DFT results

Crystal, Symmetry, System, Method, Calculated smallest direct gap [eV], experiment
hexagonal Zr3Si3N8, P-6, -, BLYP, 2.221, -
tetragonal ZrHfSi2O8, I-4m2, -, HSE06@PBE, 7.416, -
monoclinic AlGaN2, Cm, biaxially strained by +1% in the (010) plane, HSE06@PBE, 3.936, -
monoclinic Cu7InO4, P2/m, uniaxial [001] strain of -1.5%, GGA-PBE, 0.810, -
titanium dioxide-II, Pbcn, biaxially strained by -1.2% in the (010) plane, GFN1-xTB (tight binding), 2.080, "unstrained TiO2 (anatase, I41/amd): smallest direct gap = 3.5 eV"
Cs4BiTaF12, P-3m1, -, HSE06@PBE, 4.668, -
tetragonal tungsten trioxide, P4/nmm, -, GW (G0W0 from PBE), 1.129, "WO3 (P21/c): smallest direct gap = 3.5 eV (direct optical gap, photoelectrochemical)"
beta-AlGaO3, -, "(001) biaxial strain, ε∥ = +1.5%, ε⊥ = 0", PBE0@PBE, 5.723, "AlGaO3 (alloy, R-3c): band gap = 6.45 eV (film, XPS energy-loss onset)"